DFT results

Q: What does r2SCAN+D3 give for hexagonal Laves phase Os₂Sc?
A: The volume is 16.4 Å³/atom.

Task: estimate the HSE06 hybrid DFT result for La₂O₂Te (I4/mmm, #139).
Answer: volume 22.3 Å³/atom
In experiments on it, the volume is 22.13 Å³/atom (diffraction).

Task: estimate the r2SCAN+D3 result for Pt₂B (P6₃/mmc, #194).
Answer: volume 12.6 Å³/atom

Q: What does vdW-DF3-opt2 give for CsTa3O6(SeO3)2 (P-3m1)?
A: The volume is 15.6 Å³/atom.
When it is measured, the volume is 15.47 Å³/atom (293 K, diffraction).

Q: What does DFT-LDA give for α-AlNa₃F₆?
A: The volume is 10.9 Å³/atom.
As measured, it has a volume of 11.74 Å³/atom (diffraction).

Task: estimate the MS2 result for chalcopyrite InAgS₂.
Answer: volume 24.6 Å³/atom
Experiment gives it a volume of 24.16 Å³/atom (diffraction).

Task: estimate the r2SCANh result for AgTlTe₂ (I4̄m2, #119).
Answer: volume 29.7 Å³/atom
In the lab, AgTlTe2 (I-4m2) shows a volume of 29.23 Å³/atom (diffraction).

Q: What does r2SCAN meta-GGA give for K₄GeP₄S₁₂ (C2/c, #15)?
A: The volume is 26.7 Å³/atom.
As measured, it has a volume of 25.91 Å³/atom (293 K, diffraction).

Q: What does HSE06+D3 give for celestine (SrSO4) (Pnma)?
A: The volume is 12.6 Å³/atom.
When it is measured, the volume is 12.83 Å³/atom (diffraction).

Task: estimate the revPBE result for α-quartz-type GaAsO₄.
Answer: volume 15.3 Å³/atom
In the lab, GaAsO4 (P3121) shows a volume of 13.61 Å³/atom (173 K, diffraction).

Q: What does BLYP give for CdK₃B₅O₁₀ (P2₁/c, #14) (remark: it relaxed far from the starting structure)?
A: The volume is 15.5 Å³/atom.
In the lab, it shows a volume of 13.75 Å³/atom (296 K, diffraction).

Q: What does r2SCANh give for coloradoite (HgTe)?
A: The volume is 35.1 Å³/atom.
Measurements on it find a volume of 34.01 Å³/atom (diffraction).

Q: What does PET-MAD (a learned potential that was trained on r2SCAN), at its own relaxed structure and not DFT's give for orthorhombic Ba₂SiO₄?
A: The volume is 16.0 Å³/atom.
In experiments on it, the volume is 15.84 Å³/atom (diffraction).

Task: estimate the SCAN result for LaB6 (Pm-3m).
Answer: volume 10.2 Å³/atom
When it is measured, the volume is 10.26 Å³/atom (diffraction).

Task: estimate the HSE06+D3 result for CdGdCsSe₃ (Cmcm, #63).
Answer: volume 30.1 Å³/atom
As measured, it has a volume of 31.48 Å³/atom (153 K, diffraction).

Task: estimate the r2SCAN+D4 result for rhombohedral Bi (R-3m).
Answer: volume 35.9 Å³/atom
In the lab, it shows a volume of 35.07 Å³/atom (78 K, diffraction).